Simulation summary

monoclinic Ni3Cu3Sn2 (Pm)
functional: PBE
lattice constant a: 4.559 Å
lattice constant b: 4.346 Å
lattice constant c: 5.526 Å
density: 9.164 g/cm³
mean distance to the nearest neighbour: 2.586 Å
β of the conventional cell: 90.10 °

ferberite (FeWO4) (P2/c)
functional: PBEsol
lattice constant a: 4.647 Å
lattice constant b: 5.660 Å
lattice constant c: 4.931 Å
density: 7.777 g/cm³
mean distance to the nearest neighbour: 1.896 Å
β of the conventional cell: 90.42 °
experimental value: a = 4.725, b = 5.696, c = 4.95 Å (neutron powder diffraction, on the paper's own axes), density = 7.5 g/cm³ (ferberite, natural mineral)

Na6AsPSe8 (P-4), -0.75% biaxial strain in the (001) plane
functional: PBEsol
lattice constant a: 7.200 Å
lattice constant c: 7.333 Å
density: 3.825 g/cm³
mean distance to the nearest neighbour: 2.538 Å
shortest distance from P to its first shell of neighbours: 2.231 Å
longest distance from P to its first shell of neighbours: 2.231 Å

Fe2Co4InAl (R-3m), +3.6% biaxial strain in the (0001) plane
functional: PBEsol
lattice constant a: 4.205 Å
lattice constant c: 19.66 Å
density: 8.095 g/cm³
mean distance to the nearest neighbour: 2.384 Å
shortest distance from Co to its first shell of neighbours: 2.343 Å
longest distance from Co to its first shell of neighbours: 3.013 Å

orthorhombic NiGe (Pnma), +0.75% (001) biaxial strain
functional: PBE
lattice constant a: 5.439 Å
lattice constant b: 3.510 Å
lattice constant c: 5.797 Å
density: 7.882 g/cm³
mean distance to the nearest neighbour: 2.360 Å
shortest distance from Ni to its first shell of neighbours: 2.360 Å
experimental value: NiGe (Pnma): a = 5.4, b = 3.45, c = 5.85 Å (powder, X-ray diffraction, on the paper's own axes)

C16 Zr2Ni (I4/mcm), -1.6% (001) biaxial strain
functional: PBE
lattice constant a: 6.398 Å
lattice constant c: 5.339 Å
density: 7.329 g/cm³
mean distance to the nearest neighbour: 2.716 Å
shortest distance from Ni to its first shell of neighbours: 2.669 Å
longest distance from Ni to its first shell of neighbours: 2.739 Å
experimental value: unstrained Zr2Ni (I4/mcm): density = 7.234 g/cm³ (single crystal, 293 K); unstrained Zr2Ni (I4/mcm): a = 6.477, c = 5.241 Å

tetragonal Rb5Fe3O6 (I-42d)
functional: PBE+U
lattice constant a: 8.795 Å
lattice constant c: 15.07 Å

SnSi2O6 (C2), -1% uniaxial strain along [100]
functional: PBE
lattice constant a: 9.269 Å
lattice constant b: 4.971 Å
lattice constant c: 5.786 Å
density: 3.374 g/cm³
mean distance to the nearest neighbour: 1.669 Å
shortest distance from Sn to its first shell of neighbours: 1.952 Å

W3MoS6Se2 (P3m1)
functional: PBE+D3(BJ)
lattice constant a: 3.183 Å
lattice constant c: 24.55 Å
density: 7.690 g/cm³
mean distance to the nearest neighbour: 2.428 Å

rhombohedral Ag5Ge2 (R-3m), +1% (10-10) biaxial strain
functional: PBEsol
lattice constant a: 4.429 Å
lattice constant c: 21.92 Å
density: 9.057 g/cm³
mean distance to the nearest neighbour: 2.666 Å
shortest distance from Ag to its first shell of neighbours: 2.636 Å
longest distance from Ag to its first shell of neighbours: 3.467 Å

rhombohedral K2MoCl3Br3 (R3m)
functional: PBE
lattice constant a: 7.326 Å
lattice constant c: 17.75 Å
density: 3.141 g/cm³
mean distance to the nearest neighbour: 2.719 Å
shortest distance from K to its first shell of neighbours: 3.613 Å
longest distance from K to its first shell of neighbours: 3.668 Å

trigonal Ge7C (P3m1), +1.6% (0001) biaxial strain
functional: r2SCAN
lattice constant a: 3.887 Å
lattice constant c: 12.64 Å
density: 5.225 g/cm³
mean distance to the nearest neighbour: 2.301 Å
shortest distance from C to its first shell of neighbours: 2.015 Å
longest distance from C to its first shell of neighbours: 2.317 Å

orthorhombic W3Mo2 (Fmmm), -2.4% (100) biaxial strain
functional: PBEsol
lattice constant a: 3.206 Å
lattice constant b: 4.343 Å
lattice constant c: 21.73 Å
density: 16.32 g/cm³
mean distance to the nearest neighbour: 2.698 Å
shortest distance from Mo to its first shell of neighbours: 2.697 Å

monoclinic W3MoSe2Te6 (Pm), -0.5% (001) biaxial strain
functional: PBE+D3(BJ)
lattice constant a: 6.213 Å
lattice constant b: 3.389 Å
lattice constant c: 13.38 Å
density: 9.261 g/cm³
mean distance to the nearest neighbour: 2.643 Å
shortest distance from Te to its first shell of neighbours: 2.684 Å

Nb3TiO8 (C2/m), -3% biaxial strain in the (001) plane
functional: PBE
lattice constant a: 9.423 Å
lattice constant b: 5.776 Å
lattice constant c: 5.027 Å
density: 5.519 g/cm³
mean distance to the nearest neighbour: 2.012 Å
shortest distance from Ti to its first shell of neighbours: 2.004 Å

orthorhombic Nb4CP3 (Pmmm), 15 GPa
functional: PBEsol
lattice constant a: 3.323 Å
lattice constant b: 4.795 Å
lattice constant c: 6.923 Å
density: 7.173 g/cm³
mean distance to the nearest neighbour: 2.318 Å
shortest distance from C to its first shell of neighbours: 2.191 Å